Calculated properties

compound & symmetry & system & functional & remark & result & experimental value \\
\hline
monoclinic SnSi$_4$C$_5$ & Cm & - & PET-OMAD-S (machine-learned potential) & - & cell volume per atom 11.3 Å^3/atom & - \\
orthorhombic VWN$_2$ & Pmm2 & under uniaxial strain of -2.4% in the [001] direction & LAK & - & cell volume per atom 9.4 Å^3/atom & - \\
monoclinic HfTi$_3$Si$_4$ & Pm & under uniaxial strain of -3% in the [100] direction & WC & - & computed electronic band gap 0.00 eV & - \\
rhombohedral Sn$_2$SSe & R$\bar{3}$m & -1.5% (11$\bar{2}$0) biaxial strain & LAK & - & E$_{strain}$ 3.643 meV atom⁻¹; ⟨σ$_∥$⟩ (tension positive) -1.432 GPa & - \\
monoclinic HfTiO$_4$ (hafnium titanate) & P2$_1$/m & (010)-plane biaxial strain: +2.4%, cell clamped out of plane & DFT (PBE) & - & computed direct gap E$_g$,dir 3.378 eV & - \\
monoclinic SnGe$_2$Si$_3$N$_8$ & Pm & +1.2% (001) biaxial strain & DFT (PBEsol) & - & largest Si–ligand distance in the first coordination shell 1.821 angstrom; lattice strain Δd/d$_0$ of the (001) planes -1.172 % & - \\
inverse spinel magnesium gallate & Imma & -2.4% strain along [010], no Poisson relaxation & DFT (PBE) & doubtful & orientationally averaged effective hole mass (harmonic average) 0.890 m₀ & - \\
monoclinic MgZn$_3$S$_4$ & Cm & - & PBE+D3 & - & cell volume per atom 20.4 Å^3/atom & - \\
cubic Sr$_2$HfTiO$_6$ & Fm$\bar{3}$m & +0.8% (111) biaxial strain & DFT (PBE) & - & electron effective mass m* 0.66 m₀ & - \\
SnSi5C4Ge2 & P3m1 & +3% biaxial strain in the (10-10) plane, other dimensions held & TPSS & - & density of states within about 0.4 eV of the Fermi energy 0.181 states/eV per atom & - \\
hexagonal HfVN$_2$ & P$\bar{6}$m2 & - & vdW-DF2 & - & density of states within about 0.4 eV of the Fermi energy 0.502 states/eV per atom & - \\
rutile iron(II) fluoride & P4$_2$/mnm & (001)-plane biaxial strain: +2%, cell clamped out of plane & DFT (r2SCAN) & - & largest Fe–ligand distance in the first coordination shell 2.144 angstrom & - \\
hexagonal Sc$_2$MnO$_3$S & P$\bar{6}$m2 & - & DFT (PBE) & doubtful: it includes the strain energy of another functional's geometry & enthalpy of formation -2.42 eV per atom & - \\
trigonal Ru$_3$IrCo$_3$ & P3m1 & under uniaxial strain of -1% in the [0001] direction & DFT (PBE) & - & computed electronic band gap 0.00 eV & - \\
fluorite hafnium oxide & - & - & HSE06@PBE & - & computed direct gap E$_g$,dir 5.690 eV & HfO2 (monoclinic, P21/c): smallest direct gap 5.61 eV (powder, 300 K, diffuse reflectance) \\
tetragonal La$_2$CoAlO$_6$ & P4/mmm & -1% (100) biaxial strain & DFT (PBE) & - & c-axis length 3.785 angstrom; theoretical density 6.952 g cm⁻³; ⟨d$_{NN}$⟩ 2.050 angstrom; shortest Al–X distance (X in the first shell) 1.892 angstrom; largest Al–ligand distance in the first coordination shell 1.897 angstrom; lattice strain Δd/d$_0$ of the (100) planes 0.651 % & - \\
trigonal MgZnO$_2$ & P3m1 & (0001)-plane biaxial strain: +2%, cell clamped out of plane & GW (G0W0@PBE) & - & computed direct gap E$_g$,dir 3.239 eV & MgZnO2 (alloy, P63mc): band gap 4.5 eV (film) \\
TaNbO5 & Cm & - & MACE-MPA-0 (machine-learned potential) & - & enthalpy of formation -2.88 eV per atom & - \\
cubic lead fluoride & - & - & SCAN & - & electron effective mass m* 0.73 m₀ & - \\
InAl2As3 & P3m1 & +2.4% uniaxial strain along [0001] & DFT (PBEsol) & - & strain averaged over the two transverse directions -0.508 % & - \\
tetragonal HfMoC$_2$O$_8$ & I$\bar{4}$m2 & P = 1.5 GPa & revPBE & doubtful: so small a gap may close between the k-points & computed electronic band gap 0.02 eV & - \\
hexagonal ZrCuP & P$\bar{6}$2m & - & SevenNet-l3i5 (machine-learned potential) & - & G$_{VRH}$ 44.77 GPa; VRH Young's modulus 121.3 GPa; C$_{11}$ 167.4 GPa; C$_{12}$ 101.5 GPa; C$_{13}$ 126.9 GPa; C$_{33}$ 243.8 GPa & - \\
tetragonal Ba$_2$ZrTe$_4$ & I4/mmm & -0.8% (001) biaxial strain & PET-OMat-S (machine-learned potential) & - & E$_{strain}$ 1.031 meV atom⁻¹; ⟨σ$_∥$⟩ (tension positive) -0.527 GPa & - \\
triclinic SnGeS$_2$ & P1 & - & rev-vdW-DF2 & - & orientationally averaged effective hole mass (harmonic average) 0.408 m₀; relative energy vs. Pmn21 ordering -3.354 meV atom⁻¹ & - \\